DFT results

With PET-OMAD-S (machine-learned potential), we obtain for orthorhombic SnCa₂Te₃ [Immm] (-1% [010] uniaxial strain) a strain energy per atom of 1.067 meV per atom and a longitudinal stress in uniaxial tension (+) or compression (−) of -1.106 GPa.

With DFT-r2SCAN, we obtain for trigonal Al₅ScN₆ [P31m] a mass density of 3.327 g/cm^3, an average nearest-neighbor distance ⟨dNN⟩ of 1.899 angstrom, an a-axis lattice constant of 5.515 angstrom, a lattice constant c of 5.000 angstrom and an average distance from the Sc site to its 4 nearest neighbors of 2.101 angstrom.

Calculations on cubic ZrCd₆O₈ [Fm-3m] with DFT-PBEsol yield a vL (polycrystal) of 5.048 km/s, a transverse elastic wave velocity in the polycrystal of 2.459 km/s and a Debye temperature from elastic constants of 342.9 K.

With DFT-r2SCAN, we obtain for cubic CoRhFeSi [F-43m] (+1% [001] uniaxial strain) a computed bandgap energy of 0.00 eV.

With r2SCAN+SOC, we obtain for trigonal ordered CdSe₀.₅Te₀.₅ [P3m1] an E_f of -0.64 eV/atom.

With DFT-PBEsol, we obtain for RbIn2TlSe4 [P-6m2] (+1% biaxial strain in the (10-10) plane) (remark: without LO-TO splitting) a highest optical phonon frequency at Γ of 200 cm-1.

With LDA (VWN), we obtain for monoclinic HfS₃ [P2₁/m] a computed bandgap energy of 0.86 eV. Experiment gives it an optical gap of 2.8 eV (ZrSe3 type, optical absorption).

With r2SCAN+rVV10, we obtain for rhombohedral SnSb₂Te₄ [R-3m] (remark: without LO-TO splitting) a highest optical phonon frequency at Γ of 166 cm-1. Experiment gives it a highest zone-centre phonon of 160.9 cm⁻¹ (Raman scattering).

With DFT (LDA), we obtain for cubic Cd₂Ge [Fm-3m] a compression modulus of 63 GPa.

With r2SCAN+D4, we obtain for InHOSe [P21/m] a relative permittivity εr (electronic contribution, averaged over directions) of 5.023 and a direction-averaged n(0) of 2.241.

With DFT-r2SCAN, we obtain for tetragonal Hf₂TiCN₂ [I4mm] (lattice parameters set to TiNb₂CN₂ values) a near-Fermi-level density of states (DOS, window half-width ≈ 0.2 eV) of 0.284 states/eV per atom, a direction-averaged ωp of 6.256 eV, an ωp (basal plane) of 6.806 eV, a Drude plasma frequency for light polarized along c of 4.977 eV, a ⟨ρλ⟩ (orientational average) of 9.658 10⁻¹⁶ Ω m² and a basal-plane ρλ of 8.335 10⁻¹⁶ Ω m².

With MACE-MPA-0 (machine-learned potential), we obtain for wolframite-type TaGaO₄ (+1% [100] uniaxial strain) a strain energy per atom of 0.677 meV per atom and a longitudinal stress in uniaxial tension (+) or compression (−) of 1.975 GPa.

Calculations on rhombohedral AlGaIn₃N₅ [R3m] with DFT-PBEsol yield a modulus of rigidity (Hill average) of 64.48 GPa, a VRH Young's modulus of 169.6 GPa, a stiffness matrix element C11 of 251.0 GPa, a stiffness matrix element C12 of 101.8 GPa, a stiffness matrix element C13 of 89.37 GPa and a stiffness matrix element C33 of 314.8 GPa.

With HISS, we obtain for rhombohedral Ni₂Co₂Ru [R-3m] ((0001) in-plane biaxial strain of +1.6%, no out-of-plane cell relaxation) a magnetic moment of 1.47 μ_B/atom.

Calculations on trigonal TiHf₂GeC₄ [P3m1] with DFT-PBEsol yield a lowest optical phonon frequency at Γ (imaginary shown as negative) of 55.21 cm-1.

With EAM (force field), we obtain for cubic PdAg₃ [Pm-3m] (remark: without LO-TO splitting) a highest optical phonon frequency at Γ of 186 cm-1.